Computed values

Within r²SCAN+rVV10, PbHgSSe (space group #186) (at 1 GPa) is found to have a volume of 28 Å³ per atom.

MgAl₂Te₄ (space group #82) was studied in N12, where its volume equals 32 Å³ per atom.

Within PET-OMAD-S (machine-learned potential), Ti2GaN (space group R-3m) is found to have a volume of 13 Å³ per atom.

Within DFT-LDA, HgSnF₆ (space group #148) is found to have a volume of 14 Å³ per atom.

Within r²SCAN+SOC, Zr6C2O (space group P-31m) is found to have a volume of 17 Å³ per atom.

Within MACE-MPA-0 (machine-learned potential), EuLaZn₃In (space group #156) is found to have a volume of 24 Å³ per atom.

Sr₂VWO₆ (space group #225) was studied in r2SCAN meta-GGA (remark: not the ground state; doubtful), where its volume equals 12 Å³ per atom.

Within optB88-vdW, SrAl (space group #166) is found to have a volume of 36 Å³ per atom.

BaZnSn (space group #63) was studied in MACE-MPA-0 (machine-learned potential), where its volume equals 32 Å³ per atom. In experiments on BaZnSn (P63/mmc), the volume is 31.37 Å³/atom (diffraction).

ordered Cs₀.₅K₀.₅MgSb₀.₅As₀.₅ (space group #44) was studied in PET-OMat-S+D3(BJ) (machine-learned potential), where its volume equals 31 Å³ per atom.

Within r2SCAN meta-GGA, SrN₃I (space group #11) is found to have a volume of 21 Å³ per atom.

MnFe₂ (space group #63) (-2.4% biaxial strain in the (100) plane) was studied in HSE06 hybrid DFT, where its volume equals 9 Å³ per atom.